First-principles data

crystal, space group, system, lab value, theory, calculated smallest direct gap [eV]
Al3PAsSb, P3m1, 4 GPa, -, DFT (PBE), 0.709
TiGeO4, Cmmm, -, -, hybrid DFT (HSE06), 2.812
ordered W0.5Mo0.5Si2, P2, (100) in-plane biaxial strain of +1.5%, -, LAK, 0.796
cadmium zinc oxide (CdZn5O6), Cm, -, -, HSE06@PBE, 2.047
copper chloride (CuCl), P42/ncm, -, CuCl (F-43m): band gap = 3.31 eV, optB86b-vdW, 2.185
ordered SnS1.25Se0.75, P3m1, -, "SnS1.25Se0.75 (alloy, P-3m1): optical gap = 1.71 eV (300 K, piezoreflectance)", HSE06@PBE, 1.615
CaHCl, P63/mmc, -, -, HSE03, 4.596
Sn2OF2, C2/m, -, -, GW (G0W0@PBE), 3.741
wurtzite InP, P63mc, -, "InP (P63mc): band gap = 1.42 eV (nanostructure, 300 K, photoluminescence)", DFT (PBEsol), 0.635
ordered In0.5Al0.5As0.5Sb0.5, Pmm2, -, -, GW (G0W0@PBE), 0.723
Cd7HgTe8, Cm, -, -, HSE06@PBE, 1.270
PbHg2SeTe2, Imm2, on the lattice of PbCd2SeTe2, -, DFT (r2SCAN), 0.722